First-principles data

rhombohedral Cd3BeTe3S [R3m] | DFT-HSE06 (remark: doubtful: it includes the strain energy of another functional's geometry) | formation energy: -0.6 eV per atom
Ti2Ni4AlGa [P4/mmm] | AM05 (remark: doubtful: it relaxed to a cell whose proportions differ from the given one's by over 8%) | formation energy: -0.5 eV per atom
trigonal NiPdCoSi6 [P3m1] | DFT-r2SCAN | formation energy: -0.3 eV per atom
orthorhombic Al3CuAgNi3 [Pmm2] | SevenNet-0 (machine-learned potential) | formation energy: -0.3 eV per atom
orthorhombic NaCs3Te4 [Immm] | DFT-HSE06 | formation energy: -0.9 eV per atom
LaZnSi [P-6m2] | DFT (LDA) | formation energy: -0.6 eV per atom
rhombohedral Cu4Ti3Mg [R-3m] | rMS-RPBEl (remark: doubtful: it includes the strain energy of another functional's geometry) | formation energy: -0.1 eV per atom
tetragonal GaIn3Sb4 [I-42m] | DFT-PBEsol (remark: doubtful: it includes the strain energy of another functional's geometry) | formation energy: -0.1 eV per atom
rhombohedral ZnIr2Sc4 [R-3m] | PET-OMAD-S (machine-learned potential) | formation energy: -0.7 eV per atom
Sn2Hg3Se2Te3 [C2/m] | revTPSS (remark: doubtful: it includes the strain energy of another functional's geometry) | formation energy: -0.2 eV per atom
rhombohedral Ti5Zr2C3N4 [R3m] | DFT-r2SCAN | formation energy: -1.5 eV per atom
trigonal Pb6Sr2RaAs6 [P-31m] | DFT-PBEsol | formation energy: -0.4 eV per atom
trigonal TiZr2Se3Te3 [P3m1] | r²SCAN+D3(BJ) | formation energy: -1.2 eV per atom
Mg2NiO3 [Immm] | DFT-r2SCAN | formation energy: -2.4 eV per atom
orthorhombic Ag2SbGaTe4 [Aem2] | DFT-HSE06 (remark: doubtful: it includes the strain energy of another functional's geometry) | formation energy: -0.2 eV per atom
orthorhombic Ti2Cl3Br3 [Amm2] | rev-vdW-DF2 | formation energy: -1.7 eV per atom
tetragonal AlCo8 [I4/mmm], ferromagnetic configuration | DFT-PBEsol | formation energy: -0.1 eV per atom
Sr2CuWO6 [I4/m] | r²SCAN+rVV10 (remark: doubtful: it includes the strain energy of another functional's geometry) | formation energy: -2.5 eV per atom
TeAs2 [P-3m1] | PET-MAD-S 1.6+D3(BJ) (machine-learned potential) | formation energy: 0.0 eV per atom
Ta2ReS2Se4 [P3m1] | vdW-DF-cx | formation energy: -0.7 eV per atom
monoclinic AgKCl3 [C2/c] | DFT (LDA) (remark: doubtful: it includes the strain energy of another functional's geometry) | formation energy: -1.2 eV per atom
orthorhombic RuSi2 [Immm] | RPA@r²SCAN | formation energy: -0.3 eV per atom [expt.: RuSi2 (phase not stated): formation enthalpy = -16 kcal/mol, or -0.231 eV/atom (298 K)]
tetragonal AlMn8 [I4/mmm] | PET-OMat-S (machine-learned potential) | formation energy: -0.1 eV per atom
cubic AgTi [Fd-3m] | DFT-PBEsol (remark: doubtful: the cell isn't fully relaxed) | formation energy: 0.2 eV per atom [expt.: AgTi (P4/nmm): formation enthalpy = -3.199 kJ/mol (powder, direct synthesis calorimetry)]